DFT results

We ran r²SCAN on Sc3Pd2Al7 (#166) and found that its bulk modulus is 108 GPa.
We ran r²SCAN on CaBiO3 (R3) and found that its bulk modulus is 115 GPa.
When CaLaMg4Pt2 (#38) is calculated with r²SCAN, the bulk modulus is 58 GPa.
Experiment gives CaV2O6 (C2/m) a bulk modulus of 49.1 GPa (powder, high-pressure synchrotron X-ray diffraction). When calcium metavanadate (#12) is calculated with r²SCAN, the bulk modulus is 34 GPa.